First-principles data

According to GGA-PBE, Bi2O2Se [I4/mmm, #139] has an average volume per atom of 19 Å³/atom. When Bi2O2Se (I4/mmm) is measured, the volume is 18.49 Å³/atom (diffraction).
According to RPBE, CdZnSc4O8 [F-43m, #216] (in the unit cell of CdZnIn4O8) (remark: doubtful) has a reciprocal of the direction-averaged inverse hole effective mass of 0.975 m0.
At the WC level, Ba3Ti2PbO9 [Cmmm, #65] shows an average volume per atom of 14 Å³/atom.
According to GGA-PBE, ScGa2AlO6 [R3, #146] has a mass density of 5.018 g/cm3, an avg. NN distance rNN of 1.942 Å, a lattice constant a of 5.093 Å, a unit-cell edge length c of 13.58 Å and a mean distance d_avg of the 6 nearest atoms from the Ga site of 2.038 Å.
According to GGA-PBE, Mn4CoPtNi2 [P4mm, #99] has a mass density of 9.444 g/cm3, an avg. NN distance rNN of 2.541 Å, a lattice constant a of 2.961 Å, a unit-cell edge length c of 11.85 Å and an average distance from the Mn site to its first coordination shell of 2.609 Å.
According to GGA-PBEsol, HfSnS4 [R-3m, #166] has an E_f of -0.7 eV atom⁻¹.
According to GGA-PBEsol, rock-salt NaF has a B0 of 50 GPa. Measurements on it find a bulk modulus of 46.5 GPa (NaCl structure, 298 K, adiabatic).
At the GGA-PBE level, cubic PbHfO3 [Pm-3m, #221] (starting from the Pm-3m structure) shows a lattice constant a of 4.169 Å, a mass density of 9.941 g/cm3, an avg. NN distance rNN of 2.257 Å and a minimum Pb–neighbor distance d_min of 2.948 Å.
At the GGA-PBE level, Nb2O5 [Pmmn, #59] shows a maximum first-shell bond length around oxygen of 2.224 Å.
At the GW (G0W0@PBE) level, zinc-blende SiGe [F-43m] shows a theoretical E_gap of 1.0 eV. Measurements on Si0.5Ge0.5 (alloy, amorphous) find an optical gap of 1.45 eV (film, hydrogenated a-Si,Ge:H, about 50 at.% Ge, glow discharge, Tauc plot).
According to GGA-PBEsol, a sheet of CrMoO6 has a me* of 0.93 m0.
According to PET-OMAD-S (machine-learned potential), Ta2VMoC2 [P3m1, #156] has a B0 of 238 GPa.
At the GFN1-xTB (tight binding) level, B4N3As [Pmm2, #25] (biaxial ε∥ = -0.5%, (100) plane) shows an elastic strain energy of 0.865 meV/atom and a mean in-plane stress σ∥ (positive = tensile) of -3.659 GPa.
At the HSE06@PBE level, a freestanding sheet of GeBi2Te4 (uniaxially strained in-plane by -1.6%, normal to a shortest lattice vector) shows an E_vac − E_CBM of 4.0 eV.
According to r²SCAN, Ti2IrNiSi2 [P21/m, #11] has an average volume per atom of 14 Å³/atom.
According to PET-OMat-S (machine-learned potential), Ru2FeV [Fm-3m, #225] (in the unit cell of Ru2FeSn) has a G_VRH of 68.63 GPa, an E_Hill of 180.5 GPa, an elastic stiffness constant C11 of 253.4 GPa, an elastic stiffness constant C12 of 116.7 GPa, an elastic stiffness constant C44 of 68.82 GPa and a Hill-averaged Poisson ratio of 0.315.